DFT results

formula; symmetry; case; method; result; lab value
CuGaPd2; P4/mmm, tetragonal; -; HSE12s; average DOS within approximately ±0.2 eV of the Fermi level 0.139 states/eV per atom; -
Ag5AuCu2; I4/mmm; -; WC; average DOS within approximately ±0.2 eV of the Fermi level 0.273 states/eV per atom; -
BFe; Cmcm, orthorhombic; (001)-plane biaxial strain: -1.2%; mBEEF; "average DOS within approximately ±0.2 eV of the Fermi level 0.507 states/eV per atom; average Fermi velocity 3.769 10⁵ m/s; spin polarization near E_F -49.06 %; highest spin magnetic moment among all atomic sites 1.882 μB; strain energy 3.895 meV atom⁻¹; average in-plane normal stress (+ tensile, − compressive) -6.613 GPa"; unstrained BFe (Pnma): ordered moment = 1.1 μB (for Fe, 4 K, magnetisation)
BRu3Zr; Pm-3m, cubic; -; MS2; average DOS within approximately ±0.2 eV of the Fermi level 0.399 states/eV per atom; -
Ba2MgRh; R3m, rhombohedral; -; PBEsol; "average DOS within approximately ±0.2 eV of the Fermi level 0.956 states/eV per atom; average Fermi velocity 2.784 10⁵ m/s; elastic stiffness constant C11 32.49 GPa; elastic stiffness constant C12 32.03 GPa; elastic stiffness constant C13 6.22 GPa; elastic stiffness constant C33 16.41 GPa"; -
CdO2Zn; P4/mmm, tetragonal; [001] axis strained by +3.6%, remaining dimensions unchanged; r²SCAN+D4; "average DOS within approximately ±0.2 eV of the Fermi level 0.053 states/eV per atom; strain energy 9.657 meV atom⁻¹; uniaxial stress σ (positive in tension) 7.326 GPa"; -
Pt8Ta; I4/mmm, tetragonal; -; r²SCAN+D3(BJ)-ATM; average DOS within approximately ±0.2 eV of the Fermi level 0.821 states/eV per atom; -
Al2Co3Mo3; R32, rhombohedral; under 4 GPa pressure; rev-vdW-DF2; average DOS within approximately ±0.2 eV of the Fermi level 0.876 states/eV per atom; -